{"formula": "As3In5Se3", "sg": "Cm", "xc": "r2SCAN+rVV10", "modulus of rigidity [GPa]": 20, "elastic modulus (E) [GPa]": 52}
{"formula": "Ga2La5Sb2", "sg": "Cmce", "xc": "r2SCAN meta-GGA", "bulk elastic modulus [GPa]": 50}
{"formula": "ZrV2N", "sg": "P4/nmm", "xc": "r2SCAN meta-GGA", "modulus of rigidity [GPa]": 92, "elastic modulus (E) [GPa]": 237}
{"formula": "Al2O4Sr", "sg": "P6322", "experimental value": "Al2O4Sr (P21): optical gap = 6.5 eV (onset of fundamental absorption in VUV spectra)", "xc": "HSE06 hybrid DFT", "calculated VBM–CBM gap [eV]": 5.16}
{"formula": "wolframite-type FeO4W", "experimental value": "volume = 11.66 Å³/atom (diffraction)", "xc": "r2SCAN+rVV10", "volume per atom [Å³ per atom]": 10.9}
{"formula": "Ge2Sc5Se2", "sg": "Cmce", "xc": "r2SCAN+rVV10", "volumetric mass density [g/cm3]": 4.98, "E_hull (compound itself excluded from the hull) [meV/atom]": 72, "cohesive energy (E_coh) [eV atom⁻¹]": 5.15, "density of states at the Fermi level [per eV per atom]": 0.61}
{"formula": "Sc2RuAg", "sg": "Fm-3m", "case": "(111) surface", "xc": "r2SCAN+rVV10", "workfunction [eV]": 3.51}
{"formula": "(201) O13Sr2Ti6 surface", "sg": "C2/m", "xc": "r2SCAN meta-GGA", "remark": "may be polar", "specific surface energy [J/m^2]": 0.99}
{"formula": "LaAg2Si2", "sg": "I4/mmm", "xc": "r2SCAN meta-GGA", "volumetric mass density [g/cm3]": 6.90, "E_hull (compound itself excluded from the hull) [meV/atom]": -26, "cohesive energy (E_coh) [eV atom⁻¹]": 4.29, "density of states at the Fermi level [per eV per atom]": 0.25}
{"formula": "Al2CNb3", "sg": "P4132", "case": "interstitial copper (Cu_{i})", "xc": "r2SCAN meta-GGA", "binding energy E_b of one inserted Cu atom [eV]": -3.44, "relaxation volume Ω_rel of an interstitial copper atom [Å³]": 14.3, "M_tot(host cell + one Cu atom) − M_tot(host cell) [Bohr magnetons]": 0.00}
{"formula": "O3Sn2", "sg": "R-3", "xc": "optB86b-vdW", "calculated smallest direct gap [eV]": 2.69}
{"formula": "As2Zr3", "sg": "Pnma", "xc": "r2SCAN meta-GGA", "E_form [eV atom⁻¹]": -1.20}